Simulation summary

Task: estimate the HSEsol result for ordered PbSe0.5Te0.5 [R-3m, No. 166].
Answer: calculated energy band gap 0.99 eV
In the lab, PbSe0.5Te0.5 (alloy, Fm-3m) shows a band gap of 0.3 eV (300 K, optical gap).

Q: What does PBEsol give for Ge(Si) (q = 0) in ordered Ge0.5Si0.5O2 [P-42_1m, No. 113] (24-site supercell, all Δμ = 0 relative to the elemental phases)?
A: The E_f is 3.21 eV.

Q: What does PET-MAD-S 1.6 (machine-learned potential) give for Ir(Si) (q = 0) in IrPtGeSi [Pmc2_1, No. 26] (32-site supercell, all Δμ = 0 relative to the elemental phases)?
A: The E_f is 2.79 eV.

Task: estimate the PBEsol result for KCu4S3 [P4/mmm, No. 123] (remark: doubtful).
Answer: electronic density of states near the Fermi level (within about 0.4 eV) 0.399 states/eV per atom

Task: estimate the r2SCAN result for Vac(Li) (q = 0) in Li2PbGeS4 [I-42m, No. 121] (32-site supercell, all Δμ = 0 relative to the elemental phases).
Answer: E_f 3.65 eV

Task: estimate the r2SCAN result for the (010) surface of TiVO4 [Cmmm] (12.9 Å film).
Answer: work function 5.52 eV

Task: estimate the WC result for a GaAlO3(0001) slab [R-3, No. 148] (13.4 Å thick layer).
Answer: electron affinity 3.16 eV

Q: What does PET-OMat-S (machine-learned potential) give for Ni2GeSi [P21]?
A: The lowest zone-centre optic mode frequency (negative when imaginary) is 88.35 cm⁻¹.

Q: What does PET-OMAD-S (machine-learned potential) give for CsCl-type ScRu?
A: The ΔEf is -0.50 eV/atom.
Experiment gives it a formation enthalpy of -89 kJ/mol (give or take 0.023, by direct synthesis calorimetry).

Task: estimate the PET-OMat-S (machine-learned potential) result for WMoGe2Si2 [P4mm, No. 99].
Answer: V/N 14.5 Å³ per atom

Q: What does PBEsol give for Sb(Ir) in RuIrO4 [P-42_1m, No. 113] (1-in-4 replacement)?
A: The electronic density of states near the Fermi level (within about 0.4 eV) is 0.460 states/eV per atom.

Task: estimate the PBEsol result for a CoNiCu(010) slab [Imm2, No. 44] (8.8 Å thick layer).
Answer: net magnetic moment μ 0.78 μB/atom